crystal	symmetry	case	method	magnetic moment [μB per atom]	experiment
CrF6Li2	P42/mnm	+0.5% uniaxial strain along [001]	vdW-DF-C09	0.22	-
Gd2Pd2Ge	Fdd2	-	PBE+U	3.03	-
manganous chloride	C2/m	-3.6% biaxial strain in the (001) plane	HSE06	0.00	-
MnNbPb	P-62m	-	LAK	1.07	-
PdNi2	P-3m1	-	r2SCAN	0.64	-
AlFeLa2O6	R-3	-3% uniaxial strain along [0001]	PBEsol	0.10	-
CoPd	Pm	+4.5% shear strain between [001] and [010]	PBEsol	1.07	unstrained CoPd (alloy, Fm-3m): saturation moment per atom = 1.165 μB (magnetic induction)
post-perovskite calcium iridate	-	+1% biaxial strain in the (001) plane	PBE	0.15	unstrained CaIrO3 (Cmcm): saturation moment per atom = 0.008 μB (polycrystal, 5 K, SQUID magnetometry)